DFT results

| Formula | Symmetry | Case | Functional | Result | expt. |
|---|---|---|---|---|---|
| NiRuSi2 | P2_1, monoclinic | (001) in-plane biaxial strain of -1% | DFT (PBEsol) | lattice constant a 4.513 Å; lattice constant b 4.556 Å; lattice constant c 4.604 Å; density 7.575 g/cm³; mean distance to the nearest neighbour 2.364 Å; shortest distance from Ni to its first shell of neighbours 2.366 Å | - |
| AlBa2Se6Ta | P4/mmm, tetragonal | - | DFT (PBE) | lattice constant a 5.102 Å; lattice constant c 10.32 Å; density 5.911 g/cm³; mean distance to the nearest neighbour 2.735 Å; shortest distance from Ba to its first shell of neighbours 3.466 Å; longest distance from Ba to its first shell of neighbours 3.798 Å | - |
| h-BN | - | uniaxial strain ε = -0.75% along [1-100] | rVV10 | lattice constant a 2.506 Å; lattice constant c 6.652 Å; density 2.268 g/cm³; mean distance to the nearest neighbour 1.446 Å; shortest distance from B to its first shell of neighbours 1.446 Å; longest distance from B to its first shell of neighbours 1.452 Å | unstrained BN (hexagonal (layered), P63/mmc): a = 2.504, c = 6.661 Å; unstrained BN (hexagonal, P63/mmc): density 2.2 g/cm³ |
| orthorhombic GePt | - | (001) in-plane biaxial strain of +2.25% | DFT-LDA | lattice constant a 5.828 Å; lattice constant b 3.752 Å; lattice constant c 5.900 Å; density 13.78 g/cm³; mean distance to the nearest neighbour 2.477 Å; shortest distance from Pt to its first shell of neighbours 2.477 Å | GePt (Pnma): a = 5.719, b = 3.697, c = 6.084 Å (diffraction, on the paper's own axes) |
| Ge3Sb2Se3Te3 | C2/m, monoclinic | - | DFT (PBEsol) | lattice constant a 13.04 Å; lattice constant b 5.739 Å; lattice constant c 8.210 Å; density 6.215 g/cm³; mean distance to the nearest neighbour 2.793 Å; β of the conventional cell 109.9 ° | - |
| C2Na2Pt | P-3m1, trigonal | - | DFT (PBE) | lattice constant a 4.564 Å; lattice constant c 5.209 Å; density 4.685 g/cm³; mean distance to the nearest neighbour 1.981 Å | a = 4.503, c = 5.205 Å (powder) |
| Al3Ga5N8 | Cm, monoclinic | (001) in-plane biaxial strain of -2.4% | DFT (PBE) | lattice constant a 10.76 Å; lattice constant b 6.215 Å; lattice constant c 5.226 Å; density 5.149 g/cm³; mean distance to the nearest neighbour 1.895 Å; shortest distance from N to its first shell of neighbours 1.872 Å | - |
| BaPtSi | P213 | - | DFT (PBE) | lattice constant a 6.723 Å; density 7.881 g/cm³; mean distance to the nearest neighbour 2.665 Å | a = 6.624 Å (single crystal, 293 K, single-crystal X-ray diffraction) |
| O5VW | Pnma, orthorhombic | - | PBE+U | lattice constant a 12.00 Å; lattice constant b 5.532 Å; lattice constant c 7.071 Å | - |
| MoSi6W2 | C2/m, monoclinic | - | DFT (PBE) | lattice constant a 8.502 Å; lattice constant b 3.228 Å; lattice constant c 9.677 Å; density 8.544 g/cm³; mean distance to the nearest neighbour 2.606 Å; β of the conventional cell 112.3 ° | - |
| Zr9Fe2Sb4 | P4/mbm | - | DFT (PBE) | lattice constant a 12.92 Å; lattice constant c 3.839 Å | - |
| CuEu5Pb3 | P6_3/mcm, hexagonal | - | PBE+U | lattice constant a 10.06 Å; lattice constant c 7.039 Å | - |